Experimentally, NbPt3 (P21/m) has a volume of 15.35 Å³/atom (diffraction). Calculations on NbPt3 (I4/mmm) with r²SCAN yield a mean atomic volume of 15.6 A^3/atom.
Calculations on MoFePt2 (P4/mmm) with AM05 yield a mean density of states in a window of roughly ±0.4 eV centred on E_F of 0.741 states/eV per atom, a spin polarization near E_F of -26.34 % and a highest spin magnetic moment among all atomic sites of 2.902 μB.
Calculations on ZrTiSi2O8 (I-4m2) ((1+1) SL) with r²SCAN (remark: doubtful) yield a m_e* of 3.97 m_0.
With vdW-DF3-opt2, we obtain for TaNi (Pmma) a mean atomic volume of 14.0 A^3/atom.